r²SCAN+SOC predicts that InZr2N MAX phase (-1% uniaxial strain along [0001]) has a computed energy band gap of 0.00 eV.

optB88-vdW predicts that Mn2SiGe (space group P2_1) has a computed energy band gap of 0.00 eV.

HSE gives Fe2Y3B2N3 (space group I4/mmm) (spins alternating (101) planes) a computed energy band gap of 0.00 eV.

Measurements on unstrained GaAgO2 (3-layer polytype, R-3m) find a band gap of 2.5 eV (powder, diffuse reflectance). LDA predicts that alpha-GaAgO2 (space group R-3m) (+2.25% biaxial strain in the (0001) plane, other dimensions held) has a computed energy band gap of 0.53 eV.

GGA-PBEsol gives ZnNi9Sb2 (space group I4/mmm) (I4/mmm order with 56% unlike pairs) a computed energy band gap of 0.00 eV.

HSE gives TiZr2CN2 (space group P3m1) (+1.2% shear strain between [0001] and [1-100]) a computed energy band gap of 0.00 eV.

r²SCAN predicts that HfCuF6 (space group R-3m) (on the lattice of MnHfF6) has a computed energy band gap of 0.00 eV.

PBE0 predicts that AlGa4PAs4 (space group R3m) has a computed energy band gap of 2.37 eV.

r²SCAN gives Pb2STe (space group R3m) a computed energy band gap of 0.83 eV.

HSE06+D3(BJ) predicts that CH3SiNO (space group Pnma) has a computed energy band gap of 7.13 eV.

LAK gives CsTaSb2O8 (space group C2/m) a computed energy band gap of 3.26 eV.

r²SCAN+D3(BJ) predicts that Nb2V2S5Se3 (space group Pm) (spins alternating (001) planes) has a computed energy band gap of 0.00 eV.

HSE gives UPdSb2 (space group P4/nmm) (+3% biaxial strain in the (001) plane, other dimensions held) a computed energy band gap of 0.00 eV.

GGA-PBEsol gives Sc5Sb4S (space group Immm) (-1.6% uniaxial strain along [010]) a computed energy band gap of 0.00 eV.

HSE gives Ni7Rh (space group Fm-3m) (-2.4% biaxial strain in the (001) plane, other dimensions held) a computed energy band gap of 0.00 eV.

HSE gives AuMgSb (space group F-43m) (+2% biaxial strain in the (001) plane, other dimensions held) a computed energy band gap of 0.00 eV.

As measured, unstrained GeS (orthorhombic, Pnma) has a band gap of 1.8 eV. PBEsol0 gives orthorhombic GeS (space group Pnma) (+3.6% shear strain between [100] and [010]) a computed energy band gap of 2.33 eV.

HSE predicts that CSe2 (space group P4_2/mnm) (at 6 GPa) has a computed energy band gap of 1.46 eV.

GGA-PBEsol predicts that Mo5S6 (space group P-31c) has a computed energy band gap of 0.00 eV.

DD-PBE0 gives SnSi5N8 (space group F-43m) a computed energy band gap of 4.99 eV.

Experiment gives unstrained ZnCu2GeSe4 (phase not stated) a band gap of 1.6 eV (direct). HSE gives stannite ZnCu2GeSe4 (space group I-42m) (+1% uniaxial strain along [110]) a computed energy band gap of 0.84 eV.

HSE predicts that Ni6CoFe (space group Cmcm) (+1% biaxial strain in the (010) plane) has a computed energy band gap of 0.00 eV.

SCAN predicts that SnTa2ZrSe8 (space group P2/m) (+2% uniaxial strain along [010], other dimensions held) has a computed energy band gap of 0.00 eV.

In experiments on unstrained UAsTe (UGeTe type, I4/mmm), the band gap is 0 eV (metallic, no gap). GGA-PBEsol gives UAsTe (space group P4/nmm) (+1.5% biaxial strain in the (001) plane) a computed energy band gap of 0.00 eV.